B27 TiSi by DFT-r2SCAN → V/N 14.7 A^3/atom
Cd1 Ga4 Sb4 Se1 [R3m, no. 160] by rev-vdW-DF2 → V/N 29.4 A^3/atom
intermetallic Ba3HgTl [Cmcm, no. 63] by r²SCAN+rVV10 → V/N 41.8 A^3/atom
O4 Sb1 Y1 [P-1, no. 2] by DFT-r2SCAN → V/N 12.5 A^3/atom
copper nickel oxide CuNi3O6 [P-1, no. 2] by DFT-r2SCAN → V/N 10.2 A^3/atom
As1 Cd1 In1 S1 [R3m, no. 160] by HSE06+D3 → V/N 26.0 A^3/atom
rubidium sodium oxide RbNaO [P4/nmm, no. 129] by rev-vdW-DF2 → V/N 18.0 A^3/atom
Ni1 O5 Te2 [Pnma, no. 62] by r²SCAN+U → V/N 14.4 A^3/atom; vs observed: volume = 14.20 Å³/atom (diffraction)
magnesium zinc oxide MgZnO2 [P3m1, no. 156] by DFT-HSE06 → V/N 11.9 A^3/atom
H1 Se1 Zr1 [P-6m2, no. 187] by r²SCAN+rVV10 → V/N 14.2 A^3/atom
La3Zn3Ge2SbO14 [P321] by DFT-HSE06 → V/N 13.7 A^3/atom; vs observed: La3Zn3Ge2SbO14 (C2): volume = 13.53 Å³/atom (diffraction)
Rb2AgAs [Cmcm] by r²SCAN+rVV10 → V/N 32.2 A^3/atom
Sb2 Sc3 Se1 [C2/m, no. 12] by r²SCAN+rVV10 → V/N 23.5 A^3/atom
Ge1 Sc4 Te4 [P4_1, no. 76] by r²SCAN+rVV10 → V/N 26.5 A^3/atom
cerium cobalt carbide Ce3CoC4 [P-1, no. 2] by DFT-r2SCAN → V/N 15.7 A^3/atom
Ag3FeV2O8 [C2/c] by DFT-r2SCAN → V/N 12.8 A^3/atom; vs observed: volume = 12.84 Å³/atom (293 K, diffraction)